[DFT (r2SCAN)] monoclinic Al3AsInPSb2 [Cm]: V/N = 26.7 Å3/atom
[DFT (r2SCAN)] cubic FeGeRuTi [F-43m], -1.5% [001] uniaxial strain (remark: without LO-TO splitting): highest optical phonon frequency at Γ = 287 cm^-1
[DFT (r2SCAN)] monoclinic CsKLi2S4Sn2 [Cm]: average electronic part of the relative permittivity = 4.576, zero-frequency electronic refractive index (directional average) = 2.139
[DFT (PBEsol)] BeZn3Te2S2 [C2]: theoretical bandgap energy = 1.95 eV
[DSH] monoclinic I2PtTe [P2_1/m]: theoretical min. direct gap = 1.336 eV
[DFT (PBEsol)] orthorhombic CrHf2N3 [Immm], biaxial ε∥ = -0.75%, (001) plane (remark: without LO-TO splitting): highest optical phonon frequency at Γ = 647 cm^-1
[PET-OMAD-S (machine-learned potential)] rhombohedral CdLi4N2 [R-3m]: C44 = 36.82 GPa, isotropic Poisson ratio (VRH) = 0.223, polycrystalline longitudinal sound velocity = 5.879 km s⁻¹, S-wave velocity of the polycrystalline material = 3.510 km s⁻¹, Debye temperature from elastic wave velocities = 522.5 K
[rVV10] monoclinic selenium oxydifluoride [P2_1/m], at 4 GPa: frequency of the lowest Γ-point optical mode (negative values denote imaginary frequencies) = 90.04 cm^-1
[WC] wurtzite zinc(II) sulfide, at 2 GPa: theoretical min. direct gap = 2.119 eV; vs experiment: ZnS (2H, P63mc) at ambient pressure: band gap = 3.91 eV (2 K, gap at Gamma)
[DFT (r2SCAN)] BaSr3Mg2SbAs3 [Cm]: hole effective mass (harmonic mean over directions) = 0.442 m0, highest Γ-point phonon frequency of the simulation cell = 266.9 cm^-1, ΔE_mix vs. Cm BaSr3Mg2Sb4 and Cm BaSr3Mg2As4 = 8.485 meV atom⁻¹
[DFT (r2SCAN)] orthorhombic BaBr5SbSr3 [Imm2], biaxial ε∥ = -1.6%, (010) plane: theoretical min. direct gap = 1.630 eV
[DFT (PBEsol)] tetragonal F2GeSr2Te2 [P-4m2]: ΔHf = -2.12 eV per atom
[DFT (r2SCAN)] tetragonal AgAt4In [I-4], biaxial ε∥ = -1.6%, (001) plane (remark: without LO-TO splitting): highest optical phonon frequency at Γ = 152 cm^-1
[DFT (PBEsol)] ZrGe [Cmcm]: D(E) averaged from about 0.2 eV below to about 0.2 eV above EF = 0.328 states/eV per atom
[rev-vdW-DF2] rhombohedral GaNTi2 [R-3m]: V/N = 12.9 Å3/atom
[hybrid DFT (HSE06)] NaNiO2 [P21/c], +1.5% shear strain between [100] and [010]: largest local spin magnetic moment μ_spin = 0.894 μB, total energy per atom referenced to zero strain = 0.424 meV atom⁻¹, shear stress component = 0.935 GPa; vs experiment: unstrained NaNiO2 (monoclinic Jahn-Teller distorted layered structure, C2/m): ordered moment = 1 μB (powder, for Ni, neutron diffraction)